First-principles data

Task: estimate the DFT-PBEsol result for TaSiAs in #129.
Answer: average volume per atom 15.8 Å3/atom
As measured, it has a volume of 16.03 Å³/atom (diffraction).

Q: What does BEEF-vdW give for Al3GaNb2 in #166 (at 9 GPa)?
A: The average volume per atom is 15.0 Å3/atom.

Q: What does PET-OMat-S+D3(BJ) (machine-learned potential) give for FeCaOTe in #11?
A: The average volume per atom is 20.4 Å3/atom.

Q: What does BLYP give for zinc-blende CdSe in F-43m (-3% biaxial strain in the (110) plane)?
A: The average volume per atom is 30.1 Å3/atom.
Experimentally, unstrained CdSe (P63mc) has a volume of 28.05 Å³/atom (diffraction).

Q: What does DFT-r2SCAN give for CdCaO2 in #166?
A: The average volume per atom is 13.5 Å3/atom.

Q: What does CHGNet 0.3.0 (machine-learned potential) give for AlBN2 in #160 (uniaxial strain ∥ [0001]: +1.6%)?
A: The average volume per atom is 8.2 Å3/atom.

Task: estimate the PET-MAD-S 1.6 (machine-learned potential) result for Pb4Mg3S7 in #166.
Answer: average volume per atom 22.7 Å3/atom

Task: estimate the DFT-PBEsol result for ZnCuPdLa in #160 ((11-20) plane strained biaxially by -3.6%).
Answer: average volume per atom 18.6 Å3/atom

Q: What does DFT-r2SCAN give for KCsH2I4 in #97?
A: The average volume per atom is 39.5 Å3/atom.

Q: What does LAK give for AlInP2 in #122 ((001) plane strained biaxially by +1.5%)?
A: The average volume per atom is 23.8 Å3/atom.

Task: estimate the DFT-r2SCAN result for NaCl2F in P4/mmm.
Answer: average volume per atom 20.3 Å3/atom

Q: What does DFT-PBEsol give for GaZrSc in #129?
A: The average volume per atom is 19.9 Å3/atom.

Q: What does DFT-r2SCAN give for Ir3RuSc4 in #139?
A: The average volume per atom is 16.4 Å3/atom.

Q: What does HSEsol give for HfLaBa2O6 in #12?
A: The average volume per atom is 16.2 Å3/atom.

Q: What does DFT-PBEsol give for AlInLaGe2 in #156?
A: The average volume per atom is 23.7 Å3/atom.

Task: estimate the Stillinger-Weber (force field) result for ZnCd3Se3Te in #8 (at 3 GPa).
Answer: average volume per atom 26.5 Å3/atom

Task: estimate the DFT-PBEsol result for GaNaH2 in #63.
Answer: average volume per atom 14.1 Å3/atom

Q: What does AM05 give for Rb4Br3I in #65?
A: The average volume per atom is 44.9 Å3/atom.

Task: estimate the HSE06+D3(BJ) result for Sn2ZrS3Se3 in #156 (uniaxial strain ∥ [11-20]: +1.5%).
Answer: average volume per atom 23.1 Å3/atom

Task: estimate the DFT-r2SCAN result for β-Nb2N.
Answer: average volume per atom 13.5 Å3/atom

Q: What does Stillinger-Weber (force field) give for Zn2Cd2S3Te in #160 ((0001) plane strained biaxially by -3%)?
A: The average volume per atom is 23.3 Å3/atom.

Task: estimate the DFT-HSE06 result for Ga2Ag2SeSTe2 in #5.
Answer: average volume per atom 27.0 Å3/atom

Q: What does DFT-PBEsol give for In4Au2Ni in #166?
A: The average volume per atom is 21.0 Å3/atom.

Q: What does DFT-r2SCAN give for NiZnGe in P4/nmm?
A: The average volume per atom is 14.1 Å3/atom.